DFT results

## Hg2GeO4 in Fddd, neutral mercury-on-germanium antisite (Hg_Ge), 28-atom cell, chemical potentials of the pure elements
PBE+D3(BJ) results
defect formation energy: 6.75 eV

## β-Zr2N2S, chlorine substitutional on sulfur (Cl_S), on 1 of 6 sublattice sites
DFT (LDA) results
remark: doubtful: it includes the strain energy of another functional's geometry
ΔE_sub: 0.25 eV

## LiGaO2 in P41212, (001) face, 8.0 Å thick film
DFT (PBEsol) results
surface energy per unit area: 1.45 J/m²

## Ti3CN2 in P-3m1
optB88-vdW results
remark: doubtful: it includes the strain energy of another functional's geometry
formation energy per atom: -1.70 eV atom⁻¹

## TiSb2 in I4/mcm, (101) face, 4.3 Å thick film
DFT (LDA) results
density of states N(E) averaged over approximately EF ± 0.2 eV: 0.940 states/eV per atom

## InAlS3 in R3c, (11-20) face, 12.6 Å thick film
PBE+D3 results
E_vac − E_CBM: 5.02 eV

## C49 TiSi2 in Cmcm, Ge substituting for Si (12-fold site), 5% Ge
DFT (PBEsol) results
density of states N(E) averaged over approximately EF ± 0.4 eV: 0.288 states/eV per atom

## ordered Mg0.5Zn0.5O in P3m1, (11-20) face, 9.9 Å thick film
PBE+D3(BJ) results
VBM depth below vacuum: 5.78 eV

## FeB-type TiSi in Pnma, (001) face, 10.0 Å thick film
WC results
remark: doubtful: it includes the strain energy of another functional's geometry
surface energy per unit area: 2.64 J/m²

## Ga4Te2SeS in P3m1
DFT (LDA) results
computed largest spacing between adjacent energy levels near the Fermi level: 0.209 eV
computed occupied-unoccupied gap: 0.209 eV

## In2AlPAs2 in Cm, (010) face, 6.2 Å thick film
HSE06@PBE results
E_vac − E_CBM: 4.50 eV

## lonsdaleite Si, (0001) face, H-passivated thin film, t = 6.4 Å
DFT (PBE) results
computed VBM–CBM gap: 1.22 eV
experiment: bulk Si (4-layer polytype, P63/mmc): band gap = 1.2 eV (optical transmission)

## ordered Si0.5Sn0.5 in Pm
DFT (PBE) results
average bond length from Sn to its 4 closest atoms: 2.705 Å

## SnGe2SeTe2 in P3m1, (010) face, 8.5 Å thick film
DFT (r2SCAN) results
E_vac − E_CBM: 4.04 eV

## CuAu-ordered InGaP2 in P-4m2
DFT (LDA) results
isotropic aggregate VS: 3.043 km s⁻¹
Debye temperature (elastic): 358.8 K

## MnFe3 in Cmmm, (010) face, 4.0 Å thick film
DFT (r2SCAN) results
magnetic moment per atom: 2.74 μ_B/atom